When the (210) surface of Ru2P (space group Pnma) is calculated with DFT-r2SCAN, the work function Φ is 4.74 eV. We ran DFT-r2SCAN on the (101̄0) facet of Bi₂CoZr₆ (space group P6̄2m, no. 189) (no spin) and found that its work function Φ is 3.89 eV. When the (101̄1) facet of Ta₂Hf₃Ge₃ (space group P6₃/mcm, no. 193) is calculated with DFT-r2SCAN, the work function Φ is 3.81 eV. When the (201) surface of TmMnGe (space group Pnma) is calculated with DFT-r2SCAN, the work function Φ is 3.70 eV. We ran DFT-r2SCAN on the (331) surface of Ta2WOs (space group Fm-3m) and found that its work function Φ is 4.47 eV. As measured, Zr (P63/mmc) has a work function of 4.05 eV (photoelectric measurement). We ran DFT-r2SCAN on the (112̄2) facet of α-Zr and found that its work function Φ is 3.72 eV. When the (110) surface of SmZrPt6 (space group Fm-3m) is calculated with DFT-r2SCAN, the work function Φ is 4.18 eV. We ran DFT-r2SCAN on the (110) surface of CaGdPt4 (space group F-43m) and found that its work function Φ is 3.88 eV. We ran r2SCAN+rVV10 on the (201) facet of Sn₃KTe₄ (space group Cmmm, no. 65) and found that its work function Φ is 4.08 eV. We ran DFT-r2SCAN on the (110) facet of antiperovskite CdNi₃C (no spin) and found that its work function Φ is 4.58 eV. When the (101) facet of Au₃Nb (space group Pmmn, no. 59) is calculated with DFT-r2SCAN, the work function Φ is 5.14 eV. When the (001) surface of NaIrGe (space group P4/nmm) is calculated with DFT-r2SCAN, the work function Φ is 2.31 eV. When the (112̄4) facet of PdLiSb (space group P6₃/mmc, no. 194) is calculated with DFT-PBEsol, the work function Φ is 4.17 eV. We ran r2SCAN+rVV10 on the (111) facet of Pt₅B₂ (space group C2/c, no. 15) and found that its work function Φ is 5.31 eV. We ran DFT-r2SCAN on the (101̄2) facet of Nd₅Ge₃N (space group P6₃/mcm, no. 193) and found that its work function Φ is 2.46 eV. We ran DFT-r2SCAN on the (221) facet of Heusler AlZrNi₂ (no spin) and found that its work function Φ is 3.60 eV.